beta-ZrI2: calculated and measured properties

Band gap
- lab: 0.1 eV (β (WTe2 type), approximate, electrical)
- calculated, vdW-DF3-opt2: 0.19 eV
- calculated, r²SCAN+rVV10: 0.30 eV
- calculated, DFT (LDA): 0.19 eV
- calculated, r²SCAN+D3: 0.30 eV
- calculated, GLLB-SC: 0.49 eV
- calculated, HSE06@PBE: 0.65 eV
- calculated, DFT (r2SCAN): 0.34 eV
- calculated, rev-vdW-DF2: 0.20 eV
- calculated, hybrid DFT (HSE06): 0.67 eV

Volume
- lab: 31.73 Å³/atom (diffraction)
- calculated, vdW-DF3-opt2: 31.45 Å³/atom
- calculated, r²SCAN+D3: 32.21 Å³/atom
- calculated, rev-vdW-DF2: 31.76 Å³/atom
- calculated, r²SCAN+rVV10: 32.17 Å³/atom
- calculated, DFT (r2SCAN): 34.04 Å³/atom